When Cd5Hg3Se6Te2 in R3m (-1.5% uniaxial strain along [1-100]) is calculated with MACE-MPA-0 (machine-learned potential), the volume per atom is 32.1 A^3/atom.
When Ba3NiO4 in R-3c is calculated with DFT-PBEsol, the volume per atom is 17.8 A^3/atom.
We ran PET-OMat-S (machine-learned potential) on Tl2AsBi in I-42d (biaxial ε∥ = +1.2%, (110) plane) and found that its volume per atom is 37.9 A^3/atom.
When HfGeN2O in Cc (biaxial ε∥ = -1%, (001) plane) is calculated with PET-MAD-S 1.6+D3(BJ) (machine-learned potential), the volume per atom is 16.5 A^3/atom.
We ran MS1 on NbAuAl in P63/mmc and found that its volume per atom is 16.5 A^3/atom.
We ran SevenNet-0+D3(BJ) (machine-learned potential) on TiP2O6F2 in P-3 (pressure: 1 GPa) and found that its volume per atom is 12.7 A^3/atom.
When Ag7Zr6F31 in R-3 (uniaxial strain ε = +0.5% along [11-20]) is calculated with DFT-PBEsol, the volume per atom is 12.4 A^3/atom. Experimentally, unstrained Ag7Zr6F31 (R-3) has a volume of 12.61 Å³/atom (diffraction).
We ran vdW-DF-cx on ZnN3 in P2_1/c and found that its volume per atom is 13.1 A^3/atom.
We ran PET-OMAD-S (machine-learned potential) on Ga4N2AsSb in Pmm2 and found that its volume per atom is 17.8 A^3/atom.
When C7H11NO5 in P-1 (uniaxial strain ε = +1% along [010]) is calculated with r2SCAN+D3(BJ), the volume per atom is 8.6 A^3/atom. When unstrained C7H11NO5 (P-1) is measured, the volume is 9.05 Å³/atom (295 K, diffraction).
We ran MACE-MPA-0 (machine-learned potential) on SrSc2TiO6 in P4/mmm and found that its volume per atom is 12.9 A^3/atom.
We ran DFT-r2SCAN on K2SrCd2Te4 in C2/m (biaxial ε∥ = -1.6%, (010) plane) and found that its volume per atom is 35.9 A^3/atom.
We ran PET-OMAD-S (machine-learned potential) on Zn2InSn2 in I4/mmm and found that its volume per atom is 22.7 A^3/atom.
We ran PET-MAD-S 1.6 (machine-learned potential) on cristobalite-like GeSe2 in I-42d and found that its volume per atom is 28.1 A^3/atom.
We ran DFT-HSE06 on spinel CdAl2O4 in Fd-3m (pressure: 4 GPa) and found that its volume per atom is 10.3 A^3/atom.
We ran DFT-PBEsol on Au2In2Sn in P3m1 and found that its volume per atom is 23.8 A^3/atom.
We ran DFT-r2SCAN on chalcopyrite CdGeAs2 in I-42d and found that its volume per atom is 25.3 A^3/atom.
We ran r2SCAN+D3(BJ) on demicheleite-(I) (BiSI) and found that its volume per atom is 31.1 A^3/atom. As measured, it has a volume of 29.62 Å³/atom (diffraction).
When Sr2PdLi in P4/mmm is calculated with OFR2, the volume per atom is 30.4 A^3/atom.
We ran DFT-r2SCAN on Mg4Zn4Se7Te in P3m1 and found that its volume per atom is 25.3 A^3/atom.
We ran DFT-r2SCAN on Y4Zn3In in R-3m (+1% biaxial strain in the (11-20) plane) and found that its volume per atom is 24.0 A^3/atom.
We ran HSE06+D3 on CIn4Cl6O in R3m and found that its volume per atom is 31.4 A^3/atom.
When Cd2Zn3Se3Te2 in R3m (pressure: 1 GPa) is calculated with PET-OMAD-S (machine-learned potential), the volume per atom is 26.4 A^3/atom.
When FeNiAl2 in P4/mmm is calculated with HSE12, the volume per atom is 11.4 A^3/atom.